Calculated properties

[PBEsol] Cu3Au-type Pt3In: bulk resistivity at room temperature = 20.0 μΩ-cm
[r²SCAN] V3Sn [P4/mmm]: bulk resistivity at room temperature = 43.5 μΩ-cm
[PBEsol] cubic CuAl3 [Pm-3m, cubic]: bulk resistivity at room temperature = 4.9 μΩ-cm
[r²SCAN] tetragonal CaCuAl [P4/nmm, tetragonal], lattice parameters set to CaPtAl values: bulk resistivity at room temperature = 13.0 μΩ-cm
[r²SCAN] monoclinic TiAlTa2C4 [P2/m, monoclinic]: bulk resistivity at room temperature = 18.0 μΩ-cm
[r²SCAN] cubic Ag [Fm-3m, cubic]: bulk resistivity at room temperature = 1.8 μΩ-cm; vs experiment: resistivity = 1.62 μΩ cm (fcc, 293 K)
[PBEsol] Nb2WMo [P4mm]: bulk resistivity at room temperature = 4.5 μΩ-cm
[PBEsol] hexagonal ordered Hf0.5Ti0.5B2 [P6/mmm, hexagonal]: bulk resistivity at room temperature = 5.7 μΩ-cm
[PBEsol] cubic Mg6ZnGa [Pm-3, cubic]: bulk resistivity at room temperature = 15.8 μΩ-cm
[PBEsol] tetragonal PtCoSi [P4/nmm, tetragonal]: bulk resistivity at room temperature = 23.6 μΩ-cm
[r²SCAN] hexagonal Ca3CuAl3Ge2 [P-62m, hexagonal]: bulk resistivity at room temperature = 29.8 μΩ-cm
[PBEsol] rhombohedral NbTa2C2 [R-3m, rhombohedral], lattice parameters set to NbV2C2 values: bulk resistivity at room temperature = 10.4 μΩ-cm
[PBEsol] tetragonal ordered Ta0.5Nb0.5Au [P4/mmm, tetragonal], lattice parameters set to TaNbPd2 values: bulk resistivity at room temperature = 11.7 μΩ-cm
[PBEsol] tetragonal Rh2NiIn4 [I4/mmm, tetragonal]: bulk resistivity at room temperature = 17.0 μΩ-cm
[r²SCAN] CoPtAl2 [Pmc21]: bulk resistivity at room temperature = 20.1 μΩ-cm
[r²SCAN] V2W3C2N3 [P-6m2]: bulk resistivity at room temperature = 67.1 μΩ-cm
[r²SCAN] tetragonal Ti5ZnAl4 [P4/mmm, tetragonal]: bulk resistivity at room temperature = 26.0 μΩ-cm
[r²SCAN] tetragonal RuPtGa2 [P4/mmm, tetragonal]: bulk resistivity at room temperature = 13.8 μΩ-cm
[PBEsol] Ti6PtAu [Pm-3]: bulk resistivity at room temperature = 48.4 μΩ-cm
[r²SCAN] hexagonal Ti2CP [P63/mmc, hexagonal]: bulk resistivity at room temperature = 31.4 μΩ-cm
[PBEsol] tetragonal Pt5Rh [P4/mmm, tetragonal]: bulk resistivity at room temperature = 10.6 μΩ-cm
[PBEsol] AlB2-type ScB2 [P6/mmm]: bulk resistivity at room temperature = 7.6 μΩ-cm; vs experiment: resistivity = 15 μΩ cm (295 K)
[PBEsol] tetragonal ordered YTe0.5Se0.5 [P4mm, tetragonal]: bulk resistivity at room temperature = 36.9 μΩ-cm
[r²SCAN] cubic IrSn2 [Fm-3m, cubic]: bulk resistivity at room temperature = 15.1 μΩ-cm
[r²SCAN] TiNbCN [P21/m]: bulk resistivity at room temperature = 22.9 μΩ-cm
[PBEsol] tetragonal BaAl2AgSi [I4mm, tetragonal]: bulk resistivity at room temperature = 24.5 μΩ-cm
[PBEsol] tetragonal V2In [I4/mmm, tetragonal], uniaxially strained by +1.5% along [001]: bulk resistivity at room temperature = 16.6 μΩ-cm
[PBEsol] Nb2W2VC5 [P3m1]: bulk resistivity at room temperature = 53.3 μΩ-cm
[r²SCAN] tetragonal Rh3Al5 [P4mm, tetragonal]: bulk resistivity at room temperature = 12.6 μΩ-cm
[PBEsol] TaHf2Mo3Al2 [C2] (remark: doubtful): bulk resistivity at room temperature = 209.1 μΩ-cm
[r²SCAN] orthorhombic ZnZr3 [Pmmn, orthorhombic], lattice parameters set to MgZr3 values: bulk resistivity at room temperature = 166.3 μΩ-cm
[PBEsol] orthorhombic TiTaNbMo3 [Cmm2, orthorhombic]: bulk resistivity at room temperature = 12.6 μΩ-cm